At the PBEsol level, YSc<sub>3</sub>O<sub>8</sub> (Cm) (-1.6% biaxial strain in the (010) plane) shows an average volume per atom of 10.8 Å³/atom. At the PBEsol level, SiZrCN (R3m) (on the lattice of AlZrCN) shows a density of electronic states g(E) within roughly 0.2 eV on either side of the Fermi level of 0.328 states/eV per atom, a mean Fermi velocity ⟨v<sub>F</sub>⟩ of 5.204 10⁵ m/s, a Drude ħω_p (rms average over x, y and z) of 5.003 eV, a free-carrier plasma energy in the ab plane of 4.763 eV, a c-axis Drude plasma frequency of 5.453 eV and a directionally averaged resistivity–mean free path product of 11.66 10⁻¹⁶ Ω m². According to MACE-MPA-0 (machine-learned potential), VTiSi<sub>2</sub>C<sub>4</sub> (P3m1) has an elastic stiffness c44 of 48.26 GPa, a ν<sub>VRH</sub> of 0.310, a polycrystalline longitudinal sound velocity of 8.393 km s⁻¹, a polycrystalline transverse sound velocity of 4.403 km s⁻¹ and an elastic-constant Debye temperature T<sub>D</sub> of 650.8 K. At the PET-OMAD-S+D3(BJ) (machine-learned potential) level, Li<sub>2</sub>Al<sub>2</sub>SSe<sub>3</sub> (C2) shows a modulus of rigidity (Hill average) of 17.18 GPa, a Young's modulus (Voigt–Reuss–Hill average) of 45.65 GPa, a ν<sub>VRH</sub> of 0.328, a polycrystalline longitudinal sound velocity of 4.503 km s⁻¹, a polycrystalline transverse sound velocity of 2.276 km s⁻¹ and an elastic-constant Debye temperature T<sub>D</sub> of 275.0 K. At the PBEsol level, La<sub>2</sub>SnSe<sub>4</sub> (C2/m) shows a ΔE<sub>f</sub> of -1.45 eV atom⁻¹. According to PBEsol, YAuNiGe<sub>2</sub> (I-4m2) has an average volume per atom of 17.4 Å³/atom. According to WC, Y<sub>2</sub>ZrO<sub>3</sub> (I4/mmm) (remark: doubtful: it includes the strain energy of another functional's geometry) has a ΔE<sub>f</sub> of -2.77 eV atom⁻¹. According to r2SCAN, Pt<sub>2</sub>Al<sub>3</sub> (I4/mmm) has a density of 10.62 g cm⁻³, an average nearest-neighbor distance ⟨d<sub>NN</sub>⟩ of 2.616 Å, an a-axis length of 3.302 Å, a unit-cell edge length c of 13.51 Å and an average distance from the Pt site to its 14 nearest neighbors of 2.878 Å. When Pt2Al3 (phase not stated) is measured, the density is 9.862 g/cm³ (phase stable below 1794 K, X-ray). At the PBEsol level, Ni<sub>3</sub>PdSi<sub>8</sub> (Pm-3m) shows an incompressibility of 151 GPa. At the PBEsol level, CdSnPAs (I2<sub>1</sub>2<sub>1</sub>2<sub>1</sub>) shows a wavenumber of the lowest-lying optical phonon at the Brillouin zone centre (negative if imaginary) of 47.16 cm^-1. According to HSE06, Ba<sub>2</sub>MgAl<sub>7</sub> (P-4m2) has an incompressibility of 51 GPa. According to PBEsol, Rb<sub>2</sub>SrMgBi<sub>2</sub> (P-4m2) has an incompressibility of 18 GPa. At the HSE06 level, VPd<sub>2</sub>Ag (P4/mmm) shows an elastic stiffness c13 of 118.6 GPa, an elastic stiffness c33 of 208.8 GPa, an elastic stiffness c44 of 68.01 GPa, a ν<sub>VRH</sub> of 0.349, a polycrystalline longitudinal sound velocity of 4.650 km s⁻¹ and a polycrystalline transverse sound velocity of 2.241 km s⁻¹. According to HSE06, NiWO4 (P2/c) (-2% biaxial strain in the (001) plane) (remark: not the ground state) has a wavenumber of the lowest-lying optical phonon at the Brillouin zone centre (negative if imaginary) of 97.05 cm^-1. According to HSE06, KTlCu<sub>2</sub>Br<sub>2</sub>Cl<sub>2</sub> (C2) has a hole conductivity effective mass (directional harmonic mean) of 1.387 m₀ and a maximum zone-centre phonon frequency ω<sub>max</sub> of the modelled cell of 385.3 cm^-1. At the HSE06 level, nitinol (Pnma) shows a ΔE<sub>f</sub> of -0.38 eV atom⁻¹. Experiment gives TiNi (Pm-3m) a formation enthalpy of -62.19 kJ/mol (solution calorimetry in liquid Al). At the r2SCAN level, Ag<sub>4</sub>Zn<sub>2</sub>Si<sub>2</sub>Se<sub>3</sub>S<sub>5</sub> (P1) (+3% uniaxial strain along [100]) shows a longest Ag–X distance (X = first-shell neighbor) of 2.761 Å and an average Poisson strain of -0.994 %. At the r2SCAN level, Cs<sub>3</sub>H<sub>2</sub>F (P-3m1) shows an average volume per atom of 30.3 Å³/atom. At the B3PW91 level, Ga<sub>4</sub>Al<sub>2</sub>P<sub>5</sub>Sb (P3m1) shows a calculated minimum direct band gap of 0.917 eV. According to PET-OMAD-S (machine-learned potential), ordered W<sub>0.5</sub>Mo<sub>0.5</sub>Pt (I4/mmm) has a modulus of rigidity (Hill average) of 154.4 GPa, a Young's modulus (Voigt–Reuss–Hill average) of 394.3 GPa, an elastic stiffness c11 of 433.6 GPa, an elastic stiffness c12 of 270.1 GPa, an elastic stiffness c13 of 191.6 GPa and an elastic stiffness c33 of 474.6 GPa. At the PBEsol level, Y<sub>2</sub>IrNi<sub>3</sub> (R-3m) shows an elastic stiffness c33 of 250.5 GPa, an elastic stiffness c44 of 59.14 GPa, a directionally averaged resistivity–mean free path product of 10.13 10⁻¹⁶ Ω m², an in-plane ρλ product of 10.22 10⁻¹⁶ Ω m², a (ρλ)_c of 9.973 10⁻¹⁶ Ω m² and a ν<sub>VRH</sub> of 0.333. At the HSE06 level, W<sub>2</sub>Cr<sub>3</sub>Si (Amm2) shows a ΔE<sub>f</sub> of 0.44 eV atom⁻¹. At the HSE06 level, Cd4S2SeTe (R3m) (+0.75% uniaxial strain along [1-100]) shows a calculated minimum direct band gap of 0.755 eV. At the r2SCAN0+SOC level, ZnSc<sub>2</sub>GeN<sub>4</sub> (I-4) shows a calculated energy gap of 4.96 eV. According to LDA, TaRuIrCo (Pmmm) has an average volume per atom of 13.3 Å³/atom. At the PBEsol level, La<sub>2</sub>AgCu (Amm2) shows a wavenumber of the lowest-lying optical phonon at the Brillouin zone centre (negative if imaginary) of 68.52 cm^-1. At the HSE06 level, Ti<sub>2</sub>Al (Immm) shows a calculated energy gap of 0.00 eV. According to PBEsol, Na<sub>2</sub>AlH<sub>5</sub> (P4/mmm) (remark: without LO-TO splitting) has a highest-frequency Γ mode without LO–TO splitting of 1910 cm^-1. According to r2SCAN+D3(BJ), Mo<sub>3</sub>S<sub>2</sub>SeTe<sub>3</sub> (Cm) has a wavenumber of the lowest-lying optical phonon at the Brillouin zone centre (negative if imaginary) of 83.05 cm^-1. At the PET-MAD-S 1.6 (machine-learned potential) level, CaLaIn<sub>4</sub> (Imm2) (-3% uniaxial strain along [100], other dimensions held) (remark: without LO-TO splitting) shows a highest-frequency Γ mode without LO–TO splitting of 176 cm^-1. At the PBEsol level, LiSr<sub>2</sub>NS (P4/mmm) shows an optical constant k at λ = 193 nm of 1.390. At the PBEsol level, WRu<sub>3</sub>C<sub>4</sub> (R3m) shows a density of electronic states g(E) within roughly 0.2 eV on either side of the Fermi level of 0.452 states/eV per atom, a modulus of rigidity (Hill average) of 45.53 GPa, a Young's modulus (Voigt–Reuss–Hill average) of 128.2 GPa, a ν<sub>VRH</sub> of 0.408, a polycrystalline longitudinal sound velocity of 5.450 km s⁻¹ and a polycrystalline transverse sound velocity of 2.151 km s⁻¹.